L21 AlRu2Nb (110) surface, film 6.6 angstroms in thickness
functional: PW91
N(E) within ~0.2 eV of EF: 0.795 states/eV per atom

cubic TaC (001) surface, film 13.4 angstroms in thickness
functional: DFT (PBE)
N(E) within ~0.2 eV of EF: 0.277 states/eV per atom

LiHS in #26, bromine incorporated on the sulfur sublattice (BrS) (site 1 of 2), 1 out of 8
functional: r2SCAN meta-GGA
net spin magnetic moment per cell: 1 μ_B
maximum spin magnetic moment on a single atom: 0.345 μ_B

Cd2MgC3N6 (010) surface in #12, film 10.3 angstroms in thickness
functional: DFT-LDA
remark: doubtful: it includes the strain energy of another functional's geometry
E_surf: 0.7 J/m²

Sn3Si4 in #160, aluminum incorporated on the tin sublattice (AlSn) (site 4 of 6), Al doping level: 5.56%
functional: DFT (PBE)
a-axis lattice constant: 4.191 Å
c-axis length: 72.94 Å
average distance from the impurity site to the 4 nearest atoms: 2.464 Å
per-atom volume change ΔV/V0: -1.290 %

Ir2TiWO8 in #71
functional: DFT (PBEsol)
N(E) within ~0.4 eV of EF: 0.333 states/eV per atom
isotropic shear modulus μ (Hill approximation): 80.07 GPa
Young's modulus (Voigt–Reuss–Hill average): 218.9 GPa
Poisson's ratio (Hill): 0.367
speed of sound (longitudinal, polycrystalline): 6.302 km s⁻¹
isotropic aggregate VS: 2.887 km s⁻¹

NbTaO5 in #25, neutral niobium-on-tantalum antisite (NbTa), supercell size: 28 atoms
functional: HSE06@PBE
calculated widest gap in the density of states around EF: 3.983 eV
calculated E_gap (HOMO-LUMO): 3.983 eV

Au2LiCsS2 in #12
functional: PET-OMat-S (machine-learned potential)
isotropic shear modulus μ (Hill approximation): 4.79 GPa
Young's modulus (Voigt–Reuss–Hill average): 12.33 GPa
maximum zone-centre vibrational frequency of the computational cell: 497.8 1/cm
Poisson's ratio (Hill): 0.287
speed of sound (longitudinal, polycrystalline): 1.779 km s⁻¹
isotropic aggregate VS: 0.972 km s⁻¹

w-AlN
functional: PBE0
calculated widest gap in the density of states around EF: 6.373 eV
calculated E_gap (HOMO-LUMO): 6.373 eV
experiment: band gap 6.2 eV (wurtzite, 300 K, direct)

AuAg3Cs4O4 in #42
functional: SevenNet-l3i5 (machine-learned potential)
formation energy: -0.8 eV atom⁻¹

Zn2CdSn3O6 in Cm
functional: DFT (PBEsol)
directionally averaged hole effective mass (harmonic mean): 0.345 m0
energy relative to the composition-weighted average of CdSnO2 and ZnSnO2 in their Cm forms: 9.607 meV/atom

Al2SeS in #160
functional: DFT (PBEsol)
calculated band gap: 1.2 eV

B2 IrAl in Pm-3m, neutral Al vacancy, 64-atom cell
functional: r2SCAN meta-GGA
remark: doubtful
N(E) within ~0.4 eV of EF: 0.132 states/eV per atom

WSiGe in #65, antimony incorporated on the silicon sublattice (SbSi), 1 out of 12
functional: DFT-LDA
N(E) within ~0.4 eV of EF: 0.213 states/eV per atom

Ga2InAlSb4 in #6
functional: MACE-MPA-0 (machine-learned potential)
isotropic shear modulus μ (Hill approximation): 23.22 GPa
Young's modulus (Voigt–Reuss–Hill average): 59.93 GPa
maximum zone-centre vibrational frequency of the computational cell: 280.2 1/cm
energy relative to the composition-weighted average of InGaSb2 and AlGaSb2 in their Pmn21 forms: 2.251 meV/atom
Poisson's ratio (Hill): 0.290
estimated Vickers hardness (empirical correlation): 3.507 GPa

α-cristobalite SiO2 in P43212
functional: MACE-MPA-0 (machine-learned potential)
average volume per atom: 16 A^3/atom
experiment: volume 14.40 Å³/atom (338 K, diffraction)

In2NP, (100) slab, slab thickness of about 8 Å, indexed in the ordered cell, P atoms nearest the surface replaced with As
functional: HSEsol
calculated band gap: 1.6 eV

Mg2SSe (11-20) surface in #160, film 10.1 angstroms in thickness
functional: r2SCAN meta-GGA
remark: doubtful: it includes the strain energy of another functional's geometry
E_surf: 0.6 J/m²

BN in F-43m, (110) surface, 5.1 Å film
functional: PBE0@PBE
IP: 7.8 eV

SnS2 (001) surface in #227, film 10.5 angstroms in thickness
functional: DFT (PBE)
electron affinity (EA): 5.1 eV
experiment: SnS2 (2H polytype, hexagonal layered, P-3m1): electron affinity 4.16 eV (single crystal, (001) face, 300 K, IPES and XPS secondary electron cut-off)

half-Heusler NiLuSb (110) surface, film 4.4 angstroms in thickness
functional: DFT (PBE)
electron affinity (EA): 3.2 eV

cubic KBH4 in F-43m
functional: HSE06 hybrid DFT
calculated band gap: 7.4 eV

hcp Hf in P63/mmc, (0001) surface, 22.7 Å film
functional: DFT (PBE)
N(E) within ~0.2 eV of EF: 1.010 states/eV per atom

In3P2As in #164, selenium incorporated on the phosphorus sublattice (SeP), 1 out of 8
functional: r2SCAN meta-GGA
energy of substitution: -1.3 eV

HfTiN2 in P4/mmm, (110) surface, 6.6 Å film
functional: DFT (PBEsol)
work function: 2.5 eV

fluorite-type CoSi2 in Fm-3m, Ni substituting for Co, 1 in 8
functional: DFT (PBE)
a-axis lattice constant: 5.364 Å
average distance from the impurity site to the 8 nearest atoms: 2.348 Å
per-atom volume change ΔV/V0: 0.337 %

Cd3MnZn2O6 in Cm
functional: DFT (PBE)
average volume per atom: 15 A^3/atom

SiC (11-20) surface in #194, film 4.3 angstroms in thickness
functional: revPBE
work function: 5.4 eV
experiment: SiC (phase not stated): work function 4.4 eV

K2ClBr in P4/mmm, (110) surface, 13.1 Å film
functional: WC
IP: 6.1 eV

AgLi, (110) slab, thickness ≈ 11 Å
functional: DFT (PBE)
work function: 3.5 eV

Sb2Te3, Bi substituting for Te (3-fold site) in a sheet, 1 in 21
functional: PBE+D4
remark: doubtful
work function: 4.9 eV

NbHf5CN5 in #156
functional: DFT (PBE)
N(E) within ~0.4 eV of EF: 0.299 states/eV per atom